First-principles data

TiRuIr2O8 (Pmmm), N-for-O substitution (N_{O}) (next to 2 Ir and 1 Ru), 1 of 16 replaced by DFT (PBE) => lattice parameter a 3.114 Å, b-axis lattice constant 6.461 Å, unit-cell parameter c 6.452 Å, mean dopant–neighbour distance over the 3 closest atoms 1.917 Å, per-atom volume change ΔV/V0 0.136 %
cinnabar HgTe, (10-10) surface plane, 17.8 Å slab by DFT (PBE) => nearest-neighbor distance averaged over all atoms 2.734 Å, vertical distance between the film's topmost and bottommost nuclei 17.55 Å, minimum nearest-neighbour distance 2.674 Å
In2GaAlSbAs3 (Cm) by DFT (PBE) => atomic volume 28 Å³ per atom
TaPtAl2 (Pmc2_1), (010) surface plane, 17.0 Å slab by r2SCAN meta-GGA (remark: doubtful: it includes the strain energy of another functional's geometry) => surface energy per unit area 2.4 J m-2
TaWMo4P6 (Pmm2), neutral P vacancy (V_{P}) (site 3 of 4), 24-atom supercell by DFT (PBEsol) => density of states within about 0.4 eV of the Fermi energy 0.522 states/eV per atom
SnSi2CGe2 (P3m1), B-for-Si substitution (B_{Si}) (next to 1 C), ε_biaxial = -2%, strain plane (0001) in the ordered-cell basis, B doping level 25% by DFT (PBEsol) (remark: doubtful) => net spin magnetic moment per cell 0.256 μ_B, largest atomic spin magnetic moment 0.021 μ_B
CuPt-ordered Ga2AsSb (R3m), Te substituting for Sb, 1 in 7 by DFT (PBEsol) => density of states within about 0.4 eV of the Fermi energy 0.127 states/eV per atom
Ga3Al2As4Sb (Imm2), (010) surface plane, 8.3 Å slab by PBE0 => E_vac − E_CBM 3.5 eV
SnO, neutral O vacancy (V_{O}) in a sheet, 36-atom supercell by DFT-LDA => calculated widest band gap in the vicinity of the Fermi level 1.328 eV, calculated E_LUMO − E_HOMO 1.328 eV
BiSbSeTe2 (Pm) by PET-MAD-S 1.6+D3(BJ) (machine-learned potential) => atomic volume 32 Å³ per atom
Al3B2P5 (Cm) by DFT (PBE) => lattice parameter a 6.222 Å, b-axis lattice constant 18.47 Å, unit-cell parameter c 3.578 Å
t-Te, (0001) surface plane, 15.9 Å slab by DFT-LDA => calculated energy gap 0.0 eV [measured: bulk Te (P3221): band gap 0.33 eV]